Calculations on BaTiRhP2 (I-4m2) with GGA-PBEsol yield a length of lattice vector a of 3.943 Å, a c lattice constant of 12.88 Å, a density ρ of 5.808 g/cm³, a ⟨dNN⟩ of 2.596 Å and a minimum interatomic distance of 2.412 Å.

Calculations on CsBe2I5 (C2) with GGA-PBEsol yield a length of lattice vector a of 11.96 Å, a unit cell dimension b of 6.059 Å and a c lattice constant of 8.181 Å.

Calculations on SrSnP2O8 (P-3) with r2SCAN meta-GGA yield a length of lattice vector a of 4.871 Å and a c lattice constant of 7.463 Å.

With r2SCAN meta-GGA, we obtain for a La(Mo) center in A15 Mo3Ir (1 out of 24) a length of lattice vector a of 5.009 Å, a mean dopant–neighbour distance over the 14 closest atoms of 3.010 Å and a change in cell volume per atom of 2.545 %.

With r2SCAN meta-GGA, we obtain for a Bi(Se) center (site 2 of 3) in Cd2SeTe (Pmm2) (1 out of 6) a length of lattice vector a of 4.506 Å, a unit cell dimension b of 4.470 Å, a c lattice constant of 19.45 Å, a mean dopant–neighbour distance over the 4 closest atoms of 2.857 Å and a change in cell volume per atom of 2.265 %.

In the lab, KNbO3 (Pm) shows a = 4.05, b = 3.992, c = 4.021 Å (nanostructure, on the paper's own axes). With GGA-PBEsol, we obtain for potassium niobium oxide (Pm) a length of lattice vector a of 3.970 Å, a unit cell dimension b of 3.969 Å and a c lattice constant of 4.066 Å.

Calculations on a Si(O) center in AgNCO (Cmcm) (Si doping level: 8.33%) with r2SCAN+rVV10 yield a length of lattice vector a of 3.723 Å, a unit cell dimension b of 10.88 Å, a c lattice constant of 5.796 Å, an average distance from the impurity site to its closest neighbour of 1.737 Å and a change in cell volume per atom of 2.673 %.

Calculations on PtZn3 (I4/mmm) with r2SCAN meta-GGA yield a length of lattice vector a of 3.745 Å and a c lattice constant of 7.943 Å.